Computed values

Compound, Space group, System, Functional, Remark, Result, observed
TbPdAl5, P4/mmm, -, PET-OMat-S (machine-learned potential), -, formation energy from the elements -0.52 eV atom⁻¹, -
MgMn4Se2Te3, I-4m2, -, MACE-MPA-0 (machine-learned potential), -, lowest zone-center optical phonon frequency (negative if imaginary) 34.36 cm⁻¹, -
KCO2H, "Cmcm, No. 63", -, AM05, -, harmonic average of the effective mass of holes over crystal directions 2.711 m_0, -
RhCo2Ni, Pmm2, -, MACE-MPA-0 (machine-learned potential), without LO-TO splitting, highest phonon wavenumber at q = 0 (without LO–TO splitting) 252 cm⁻¹, -
Fr2SnH6, P-3m1, -, DFT (PBEsol), -, single-crystal elastic constant C13 10.24 GPa; single-crystal elastic constant C33 20.11 GPa; single-crystal elastic constant C44 11.84 GPa; VRH Poisson's ratio 0.242; longitudinal sound speed in the polycrystalline material 2.325 km/s; S-wave velocity of the polycrystalline material 1.356 km/s, -
CaPd3Ge, "Imma, No. 74", -, vdW-DF-cx, -, mean density of states in a window of roughly ±0.2 eV centred on E_F 0.426 states/eV per atom, -
CaPb2S3, "P-3m1, No. 164", -, DFT-LDA, -, V/N 24.0 A^3/atom, -
Pb3ZnSTe3, "R3m, No. 160", -, DFT (PBEsol), -, single-crystal elastic constant C44 -0.12 GPa, -
Pb3CdSe4, Amm2, at 1 GPa, M08-SO, -, computed E_g^dir 2.893 eV; median photon energy of the optical transitions 5.239 eV, -
Pb2Cd3S3Se2, "R3m, No. 160", -, DFT (PBEsol), -, formation energy from the elements -0.46 eV atom⁻¹, -
C6H16Al2Cl4N2, "P-1, No. 2", -, rev-vdW-DF2, -, computed bandgap energy 5.58 eV, -
ordered GeSe0.5Te0.5, "Cm, No. 8", -, r²SCAN+rVV10, -, D_calc 5.602 g/cm³; avg. NN distance r_NN 2.597 Å; a-axis lattice constant 11.42 Å; length of lattice vector b 3.997 Å; unit cell dimension c 4.571 Å; cell angle beta (conventional cell) 91.85 °, -
Al3In2N2Sb3, Cm, -, r2SCAN meta-GGA, -, V/N 22.5 A^3/atom, -
Pb2Ta2O7 (lead pyrotantalate), "Fd-3m, No. 227", on the lattice of Ca2Ta2O7, MACE-MPA-0 (machine-learned potential), -, longitudinal sound speed in the polycrystalline material 5.791 km/s; S-wave velocity of the polycrystalline material 2.835 km/s; Debye temperature from elastic constants 399.4 K, -
YbVO4, I41/amd, -, DD-r²SCANH, 4f levels left out, computed bandgap energy 5.41 eV, "optical gap 3.79 eV (at an unstated temperature, by optical absorption, on a single crystal)"
OsInO4, "P2_1/c, No. 14", -, mTASK, -, magnetic moment 0.48 μB per atom, -
Hf2LiNi3Al2, "P3m1, No. 156", -, optPBE-vdW, -, mean density of states in a window of roughly ±0.2 eV centred on E_F 0.625 states/eV per atom, -
K2PdH6, "Fm-3m, No. 225", -, r2SCAN meta-GGA, doubtful, harmonic average of the effective mass of holes over crystal directions 2.700 m_0, -
V5Pd, C2/m, "-2.25% biaxial strain in the (001) plane, other dimensions held", r2SCAN meta-GGA, -, avg. NN distance r_NN 2.517 Å; shortest Pd–X distance (X in the first shell) 2.604 Å; longest Pd–X distance (X = first-shell neighbor) 2.974 Å, -
C10Br8N2, "P2_1/c, No. 14", at 3 GPa, r²SCAN+D3(BJ), doubtful, harmonic average of the effective mass of holes over crystal directions 2.443 m_0, -
AgTlS2, "R-3m, No. 166", -, r2SCAN meta-GGA, -, D_calc 7.564 g/cm³; avg. NN distance r_NN 2.728 Å; a-axis lattice constant 3.890 Å; unit cell dimension c 18.92 Å; average of the 6 shortest interatomic distances from the Tl site 2.777 Å, -
SrCoNiP2, "C2, No. 5", -, SCAN+rVV10, doubtful: it includes the strain energy of another functional's geometry, relative energy E_rel (reference: I-4m2 ordering) -0.606 meV/atom, -
CoNiCu3, "Imm2, No. 44", -, r2SCAN meta-GGA, -, longest Cu–X distance (X = first-shell neighbor) 2.548 Å, -
Mg2InSbO6, "R3, No. 146", -, r2SCAN meta-GGA, -, G_H 88.97 GPa; Young's modulus (Voigt–Reuss–Hill average) 227.1 GPa; single-crystal elastic constant C11 300.6 GPa; single-crystal elastic constant C12 122.6 GPa; single-crystal elastic constant C13 101.6 GPa, -